r2SCAN, harmonic predicts that Cs4ZnSnBi2Te2 (Pccm) has a min. optical phonon freq. at Γ (DFT-r2SCAN, neg. if imag.) of 8 1/cm, a frequency of the top phonon branch at Γ at the r2SCAN level, ignoring LO-TO splitting of 170 1/cm, a softest cell-doubling zone-boundary phonon in r2SCAN (imaginary frequencies given as negative) of 5 1/cm, a largest imaginary phonon frequency (r2SCAN, given as negative, 0 if none) of 0 1/cm, a maximum phonon energy ħω_max (r²SCAN) of 171 1/cm and a mode-averaged phonon frequency ω_avg from the r2SCAN meta-GGA of 72 1/cm.

r2SCAN, harmonic gives Ru6Ag6ZnAlGe2Si2 (P4mm) a min. optical phonon freq. at Γ (DFT-r2SCAN, neg. if imag.) of 20 1/cm, a frequency of the top phonon branch at Γ at the r2SCAN level, ignoring LO-TO splitting of 371 1/cm, a softest cell-doubling zone-boundary phonon in r2SCAN (imaginary frequencies given as negative) of -81 1/cm, a largest imaginary phonon frequency (r2SCAN, given as negative, 0 if none) of -81 1/cm and a maximum phonon energy ħω_max (r²SCAN) of 372 1/cm.

r2SCAN, harmonic predicts that Sc7B8O3 (P-3m1) has a min. optical phonon freq. at Γ (DFT-r2SCAN, neg. if imag.) of 90 1/cm, a frequency of the top phonon branch at Γ at the r2SCAN level, ignoring LO-TO splitting of 828 1/cm, a softest cell-doubling zone-boundary phonon in r2SCAN (imaginary frequencies given as negative) of 46 1/cm, a largest imaginary phonon frequency (r2SCAN, given as negative, 0 if none) of 0 1/cm, a maximum phonon energy ħω_max (r²SCAN) of 828 1/cm and a mode-averaged phonon frequency ω_avg from the r2SCAN meta-GGA of 444 1/cm.

r2SCAN, harmonic predicts that PrNi2Si2 (I4/mmm) (element: Ni) has a min. optical phonon freq. at Γ (DFT-r2SCAN, neg. if imag.) of 115 1/cm, a frequency of the top phonon branch at Γ at the r2SCAN level, ignoring LO-TO splitting of 346 1/cm, a softest cell-doubling zone-boundary phonon in r2SCAN (imaginary frequencies given as negative) of 79 1/cm, a largest imaginary phonon frequency (r2SCAN, given as negative, 0 if none) of 0 1/cm, a maximum phonon energy ħω_max (r²SCAN) of 347 1/cm and a mode-averaged phonon frequency ω_avg from the r2SCAN meta-GGA of 210 1/cm.

r2SCAN, harmonic gives ZnMn4N5 (I4/m) a min. optical phonon freq. at Γ (DFT-r2SCAN, neg. if imag.) of 152 1/cm, a frequency of the top phonon branch at Γ at the r2SCAN level, ignoring LO-TO splitting of 540 1/cm, a softest cell-doubling zone-boundary phonon in r2SCAN (imaginary frequencies given as negative) of 108 1/cm, a largest imaginary phonon frequency (r2SCAN, given as negative, 0 if none) of 0 1/cm, a maximum phonon energy ħω_max (r²SCAN) of 599 1/cm and a mode-averaged phonon frequency ω_avg from the r2SCAN meta-GGA of 319 1/cm.

r2SCAN+rVV10, harmonic gives SnMo2O8 (C2) a min. optical phonon freq. at Γ (DFT-r2SCAN, neg. if imag.) of 75 1/cm, a frequency of the top phonon branch at Γ at the r2SCAN level, ignoring LO-TO splitting of 1028 1/cm, a softest cell-doubling zone-boundary phonon in r2SCAN (imaginary frequencies given as negative) of 19 1/cm, a largest imaginary phonon frequency (r2SCAN, given as negative, 0 if none) of 0 1/cm, a maximum phonon energy ħω_max (r²SCAN) of 1042 1/cm and a mode-averaged phonon frequency ω_avg from the r2SCAN meta-GGA of 397 1/cm.

harmonic phonons (r2SCAN, with PBEsol+U's Born charges) predicts that Mg16Cr3S19 (R3) has a min. optical phonon freq. at Γ (DFT-r2SCAN, neg. if imag.) of 78 1/cm, a frequency of the top phonon branch at Γ at the r2SCAN level, ignoring LO-TO splitting of 348 1/cm, a softest cell-doubling zone-boundary phonon in r2SCAN (imaginary frequencies given as negative) of 55 1/cm, a largest imaginary phonon frequency (r2SCAN, given as negative, 0 if none) of 0 1/cm, a maximum phonon energy ħω_max (r²SCAN) of 377 1/cm and a mode-averaged phonon frequency ω_avg from the r2SCAN meta-GGA of 222 1/cm.

r2SCAN, harmonic gives PtHfO4 (Cmmm) a min. optical phonon freq. at Γ (DFT-r2SCAN, neg. if imag.) of 120 1/cm, a frequency of the top phonon branch at Γ at the r2SCAN level, ignoring LO-TO splitting of 797 1/cm, a softest cell-doubling zone-boundary phonon in r2SCAN (imaginary frequencies given as negative) of -54 1/cm, a largest imaginary phonon frequency (r2SCAN, given as negative, 0 if none) of -54 1/cm and a maximum phonon energy ħω_max (r²SCAN) of 812 1/cm.

r2SCAN, harmonic predicts that BaSnF6 (R-3) (element: Sn) has a min. optical phonon freq. at Γ (DFT-r2SCAN, neg. if imag.) of 97 1/cm, a frequency of the top phonon branch at Γ at the r2SCAN level, ignoring LO-TO splitting of 575 1/cm, a softest cell-doubling zone-boundary phonon in r2SCAN (imaginary frequencies given as negative) of 54 1/cm, a largest imaginary phonon frequency (r2SCAN, given as negative, 0 if none) of 0 1/cm, a maximum phonon energy ħω_max (r²SCAN) of 602 1/cm and a mode-averaged phonon frequency ω_avg from the r2SCAN meta-GGA of 257 1/cm.

r2SCAN, harmonic gives Zn3H2I4 (Fdd2) a min. optical phonon freq. at Γ (DFT-r2SCAN, neg. if imag.) of 14 1/cm, a frequency of the top phonon branch at Γ at the r2SCAN level, ignoring LO-TO splitting of 1844 1/cm, a softest cell-doubling zone-boundary phonon in r2SCAN (imaginary frequencies given as negative) of -2 1/cm, a largest imaginary phonon frequency (r2SCAN, given as negative, 0 if none) of -11 1/cm and a maximum phonon energy ħω_max (r²SCAN) of 1844 1/cm.

r2SCAN, harmonic gives LaMg2TaN4 (I-42m) a min. optical phonon freq. at Γ (DFT-r2SCAN, neg. if imag.) of 135 1/cm, a frequency of the top phonon branch at Γ at the r2SCAN level, ignoring LO-TO splitting of 800 1/cm, a softest cell-doubling zone-boundary phonon in r2SCAN (imaginary frequencies given as negative) of 77 1/cm, a largest imaginary phonon frequency (r2SCAN, given as negative, 0 if none) of 0 1/cm, a maximum phonon energy ħω_max (r²SCAN) of 839 1/cm and a mode-averaged phonon frequency ω_avg from the r2SCAN meta-GGA of 363 1/cm.

r2SCAN, harmonic gives MgO a min. optical phonon freq. at Γ (DFT-r2SCAN, neg. if imag.) of 399 1/cm, a frequency of the top phonon branch at Γ at the r2SCAN level, ignoring LO-TO splitting of 399 1/cm, a softest cell-doubling zone-boundary phonon in r2SCAN (imaginary frequencies given as negative) of 279 1/cm, a largest imaginary phonon frequency (r2SCAN, given as negative, 0 if none) of 0 1/cm, a maximum phonon energy ħω_max (r²SCAN) of 719 1/cm and a mode-averaged phonon frequency ω_avg from the r2SCAN meta-GGA of 402 1/cm. In the lab, it shows a highest zone-centre phonon of 396.5 cm⁻¹ (rocksalt, single crystal, 295 K, infrared reflectance).

r2SCAN, harmonic gives Ti2Os2Ir2ZnSi (R-3m) (element: Zn) a min. optical phonon freq. at Γ (DFT-r2SCAN, neg. if imag.) of 117 1/cm, a frequency of the top phonon branch at Γ at the r2SCAN level, ignoring LO-TO splitting of 322 1/cm, a softest cell-doubling zone-boundary phonon in r2SCAN (imaginary frequencies given as negative) of 64 1/cm, a largest imaginary phonon frequency (r2SCAN, given as negative, 0 if none) of 0 1/cm, a maximum phonon energy ħω_max (r²SCAN) of 404 1/cm and a mode-averaged phonon frequency ω_avg from the r2SCAN meta-GGA of 203 1/cm.

r2SCAN, harmonic gives SnGe2O6 (P-31m) a min. optical phonon freq. at Γ (DFT-r2SCAN, neg. if imag.) of 174 1/cm, a frequency of the top phonon branch at Γ at the r2SCAN level, ignoring LO-TO splitting of 753 1/cm, a softest cell-doubling zone-boundary phonon in r2SCAN (imaginary frequencies given as negative) of 107 1/cm, a largest imaginary phonon frequency (r2SCAN, given as negative, 0 if none) of 0 1/cm, a maximum phonon energy ħω_max (r²SCAN) of 786 1/cm and a mode-averaged phonon frequency ω_avg from the r2SCAN meta-GGA of 433 1/cm.

r2SCAN, harmonic gives BeScAlTiO6 (Pna21) a min. optical phonon freq. at Γ (DFT-r2SCAN, neg. if imag.) of 134 1/cm, a frequency of the top phonon branch at Γ at the r2SCAN level, ignoring LO-TO splitting of 863 1/cm, a softest cell-doubling zone-boundary phonon in r2SCAN (imaginary frequencies given as negative) of 82 1/cm, a largest imaginary phonon frequency (r2SCAN, given as negative, 0 if none) of 0 1/cm, a maximum phonon energy ħω_max (r²SCAN) of 961 1/cm and a mode-averaged phonon frequency ω_avg from the r2SCAN meta-GGA of 457 1/cm.

r2SCAN, harmonic predicts that Li2Ge2(AsO6)(AsO4) (R3) has a min. optical phonon freq. at Γ (DFT-r2SCAN, neg. if imag.) of 107 1/cm, a frequency of the top phonon branch at Γ at the r2SCAN level, ignoring LO-TO splitting of 1043 1/cm, a softest cell-doubling zone-boundary phonon in r2SCAN (imaginary frequencies given as negative) of 15 1/cm, a largest imaginary phonon frequency (r2SCAN, given as negative, 0 if none) of 0 1/cm, a maximum phonon energy ħω_max (r²SCAN) of 1070 1/cm and a mode-averaged phonon frequency ω_avg from the r2SCAN meta-GGA of 438 1/cm.

r2SCAN, harmonic gives ScSbO4 (Cmmm) a min. optical phonon freq. at Γ (DFT-r2SCAN, neg. if imag.) of 125 1/cm, a frequency of the top phonon branch at Γ at the r2SCAN level, ignoring LO-TO splitting of 772 1/cm, a softest cell-doubling zone-boundary phonon in r2SCAN (imaginary frequencies given as negative) of 85 1/cm, a largest imaginary phonon frequency (r2SCAN, given as negative, 0 if none) of 0 1/cm, a maximum phonon energy ħω_max (r²SCAN) of 837 1/cm and a mode-averaged phonon frequency ω_avg from the r2SCAN meta-GGA of 395 1/cm.

r2SCAN+rVV10, harmonic gives SiO(SeO3) (Pnma) a min. optical phonon freq. at Γ (DFT-r2SCAN, neg. if imag.) of -12 1/cm, a frequency of the top phonon branch at Γ at the r2SCAN level, ignoring LO-TO splitting of 1262 1/cm, a softest cell-doubling zone-boundary phonon in r2SCAN (imaginary frequencies given as negative) of 10 1/cm and a maximum phonon energy ħω_max (r²SCAN) of 1262 1/cm.

r2SCAN, harmonic predicts that Cu7Be6 (R-3m) has a min. optical phonon freq. at Γ (DFT-r2SCAN, neg. if imag.) of 78 1/cm, a frequency of the top phonon branch at Γ at the r2SCAN level, ignoring LO-TO splitting of 765 1/cm, a softest cell-doubling zone-boundary phonon in r2SCAN (imaginary frequencies given as negative) of 56 1/cm, a largest imaginary phonon frequency (r2SCAN, given as negative, 0 if none) of 0 1/cm, a maximum phonon energy ħω_max (r²SCAN) of 771 1/cm and a mode-averaged phonon frequency ω_avg from the r2SCAN meta-GGA of 314 1/cm.

r2SCAN+rVV10, harmonic predicts that ordered NiTe0.5S1.5 (R-3m) has a min. optical phonon freq. at Γ (DFT-r2SCAN, neg. if imag.) of 94 1/cm, a frequency of the top phonon branch at Γ at the r2SCAN level, ignoring LO-TO splitting of 363 1/cm, a softest cell-doubling zone-boundary phonon in r2SCAN (imaginary frequencies given as negative) of 36 1/cm, a largest imaginary phonon frequency (r2SCAN, given as negative, 0 if none) of 0 1/cm, a maximum phonon energy ħω_max (r²SCAN) of 364 1/cm and a mode-averaged phonon frequency ω_avg from the r2SCAN meta-GGA of 223 1/cm.

r2SCAN+rVV10, harmonic gives Ga3OCl5 (P-1) a min. optical phonon freq. at Γ (DFT-r2SCAN, neg. if imag.) of 36 1/cm, a frequency of the top phonon branch at Γ at the r2SCAN level, ignoring LO-TO splitting of 812 1/cm, a softest cell-doubling zone-boundary phonon in r2SCAN (imaginary frequencies given as negative) of 21 1/cm, a largest imaginary phonon frequency (r2SCAN, given as negative, 0 if none) of 0 1/cm, a maximum phonon energy ħω_max (r²SCAN) of 813 1/cm and a mode-averaged phonon frequency ω_avg from the r2SCAN meta-GGA of 200 1/cm.

harmonic phonons (r2SCAN, with PBEsol+U's Born charges) gives CaNiO2 (R-3m) a min. optical phonon freq. at Γ (DFT-r2SCAN, neg. if imag.) of 186 1/cm, a frequency of the top phonon branch at Γ at the r2SCAN level, ignoring LO-TO splitting of 516 1/cm, a softest cell-doubling zone-boundary phonon in r2SCAN (imaginary frequencies given as negative) of 123 1/cm, a largest imaginary phonon frequency (r2SCAN, given as negative, 0 if none) of 0 1/cm, a maximum phonon energy ħω_max (r²SCAN) of 581 1/cm and a mode-averaged phonon frequency ω_avg from the r2SCAN meta-GGA of 314 1/cm.

r2SCAN, harmonic gives TbNbO4 (C2/c) a min. optical phonon freq. at Γ (DFT-r2SCAN, neg. if imag.) of 119 1/cm, a frequency of the top phonon branch at Γ at the r2SCAN level, ignoring LO-TO splitting of 812 1/cm, a softest cell-doubling zone-boundary phonon in r2SCAN (imaginary frequencies given as negative) of 66 1/cm, a largest imaginary phonon frequency (r2SCAN, given as negative, 0 if none) of 0 1/cm, a maximum phonon energy ħω_max (r²SCAN) of 843 1/cm and a mode-averaged phonon frequency ω_avg from the r2SCAN meta-GGA of 362 1/cm.

r2SCAN, harmonic predicts that Pd2AuCd (P4/mmm) has a min. optical phonon freq. at Γ (DFT-r2SCAN, neg. if imag.) of 76 1/cm, a frequency of the top phonon branch at Γ at the r2SCAN level, ignoring LO-TO splitting of 183 1/cm, a softest cell-doubling zone-boundary phonon in r2SCAN (imaginary frequencies given as negative) of 44 1/cm, a largest imaginary phonon frequency (r2SCAN, given as negative, 0 if none) of 0 1/cm, a maximum phonon energy ħω_max (r²SCAN) of 187 1/cm and a mode-averaged phonon frequency ω_avg from the r2SCAN meta-GGA of 117 1/cm.

r2SCAN, harmonic gives delafossite CuGaO2 (R-3m) (element: Cu) a min. optical phonon freq. at Γ (DFT-r2SCAN, neg. if imag.) of 133 1/cm, a frequency of the top phonon branch at Γ at the r2SCAN level, ignoring LO-TO splitting of 726 1/cm, a softest cell-doubling zone-boundary phonon in r2SCAN (imaginary frequencies given as negative) of 53 1/cm, a largest imaginary phonon frequency (r2SCAN, given as negative, 0 if none) of 0 1/cm, a maximum phonon energy ħω_max (r²SCAN) of 767 1/cm and a mode-averaged phonon frequency ω_avg from the r2SCAN meta-GGA of 350 1/cm. Measurements on it find a highest zone-centre phonon of 729 cm⁻¹ (rhombohedral delafossite, Raman spectroscopy).

r2SCAN+rVV10, harmonic predicts that ScTe3 (Cmcm) has a min. optical phonon freq. at Γ (DFT-r2SCAN, neg. if imag.) of 30 1/cm, a frequency of the top phonon branch at Γ at the r2SCAN level, ignoring LO-TO splitting of 205 1/cm, a softest cell-doubling zone-boundary phonon in r2SCAN (imaginary frequencies given as negative) of 15 1/cm, a largest imaginary phonon frequency (r2SCAN, given as negative, 0 if none) of 0 1/cm, a maximum phonon energy ħω_max (r²SCAN) of 205 1/cm and a mode-averaged phonon frequency ω_avg from the r2SCAN meta-GGA of 109 1/cm.

r2SCAN, harmonic gives Sm2GeO5 (P21/c) a min. optical phonon freq. at Γ (DFT-r2SCAN, neg. if imag.) of 61 1/cm, a frequency of the top phonon branch at Γ at the r2SCAN level, ignoring LO-TO splitting of 848 1/cm, a softest cell-doubling zone-boundary phonon in r2SCAN (imaginary frequencies given as negative) of 39 1/cm, a largest imaginary phonon frequency (r2SCAN, given as negative, 0 if none) of 0 1/cm, a maximum phonon energy ħω_max (r²SCAN) of 866 1/cm and a mode-averaged phonon frequency ω_avg from the r2SCAN meta-GGA of 342 1/cm.

r2SCAN, harmonic gives Ta3Tc (P4/mmm) (element: Tc) a min. optical phonon freq. at Γ (DFT-r2SCAN, neg. if imag.) of 121 1/cm, a frequency of the top phonon branch at Γ at the r2SCAN level, ignoring LO-TO splitting of 230 1/cm, a softest cell-doubling zone-boundary phonon in r2SCAN (imaginary frequencies given as negative) of 59 1/cm, a largest imaginary phonon frequency (r2SCAN, given as negative, 0 if none) of 0 1/cm, a maximum phonon energy ħω_max (r²SCAN) of 243 1/cm and a mode-averaged phonon frequency ω_avg from the r2SCAN meta-GGA of 158 1/cm.

r2SCAN+rVV10, harmonic gives ThSnN (P4/nmm) a min. optical phonon freq. at Γ (DFT-r2SCAN, neg. if imag.) of 38 1/cm, a frequency of the top phonon branch at Γ at the r2SCAN level, ignoring LO-TO splitting of 546 1/cm, a softest cell-doubling zone-boundary phonon in r2SCAN (imaginary frequencies given as negative) of 21 1/cm, a largest imaginary phonon frequency (r2SCAN, given as negative, 0 if none) of 0 1/cm, a maximum phonon energy ħω_max (r²SCAN) of 659 1/cm and a mode-averaged phonon frequency ω_avg from the r2SCAN meta-GGA of 222 1/cm.

r2SCAN, harmonic predicts that MgGaAlO4 (P4122) has a min. optical phonon freq. at Γ (DFT-r2SCAN, neg. if imag.) of 169 1/cm, a frequency of the top phonon branch at Γ at the r2SCAN level, ignoring LO-TO splitting of 762 1/cm, a softest cell-doubling zone-boundary phonon in r2SCAN (imaginary frequencies given as negative) of 111 1/cm, a largest imaginary phonon frequency (r2SCAN, given as negative, 0 if none) of 0 1/cm, a maximum phonon energy ħω_max (r²SCAN) of 808 1/cm and a mode-averaged phonon frequency ω_avg from the r2SCAN meta-GGA of 443 1/cm.

r2SCAN, harmonic predicts that Ti2GaC MAX phase (element: Ga) has a min. optical phonon freq. at Γ (DFT-r2SCAN, neg. if imag.) of 95 1/cm, a frequency of the top phonon branch at Γ at the r2SCAN level, ignoring LO-TO splitting of 648 1/cm, a softest cell-doubling zone-boundary phonon in r2SCAN (imaginary frequencies given as negative) of 55 1/cm, a largest imaginary phonon frequency (r2SCAN, given as negative, 0 if none) of 0 1/cm, a maximum phonon energy ħω_max (r²SCAN) of 680 1/cm and a mode-averaged phonon frequency ω_avg from the r2SCAN meta-GGA of 328 1/cm.

r2SCAN, harmonic gives YCu3Be2 (P6/mmm) a min. optical phonon freq. at Γ (DFT-r2SCAN, neg. if imag.) of 94 1/cm, a frequency of the top phonon branch at Γ at the r2SCAN level, ignoring LO-TO splitting of 494 1/cm, a softest cell-doubling zone-boundary phonon in r2SCAN (imaginary frequencies given as negative) of -34 1/cm, a largest imaginary phonon frequency (r2SCAN, given as negative, 0 if none) of -34 1/cm and a maximum phonon energy ħω_max (r²SCAN) of 494 1/cm.